Calculations on the (100) surface of Mg4ZnS5 in C2/m (10.6 Å film) with PBE yield an ionization potential of 4.90 eV. With LDA, we obtain for the (001) surface of CsSbO2 in C2/c (9.4 Å film) an ionization potential of 4.64 eV. Calculations on the (100) surface of NaZnP in P4/nmm (8.0 Å film) with PBE+D3(BJ) yield an ionization potential of 3.60 eV. Experiment gives GeS0.5Se0.5 (alloy, Pnma) an ionisation energy of 5.6 eV (XPS). Calculations on a two-dimensional (2D) nanosheet of ordered GeS0.5Se0.5 in Pmc21 (3 layers) with LDA (remark: doubtful) yield an ionization potential of 4.69 eV. With PBEsol, we obtain for the (10-10) surface plane of lonsdaleite (C) (10.8 Å film, hydrogen-capped) an ionization potential of 2.92 eV. With r2SCAN, we obtain for the (010) surface of ZnGeN2 in P21/c (15.9 Å film) an ionization potential of 6.05 eV. Calculations on the NaSbO2 (001) surface in C2/c (4.4 Å film) with HSE06@PBE yield an ionization potential of 5.69 eV. Calculations on the hexagonal diamond Sn (10-10) surface in P63/mmc (4.0 Å film, hydrogen-capped) with PBE yield an ionization potential of 4.90 eV.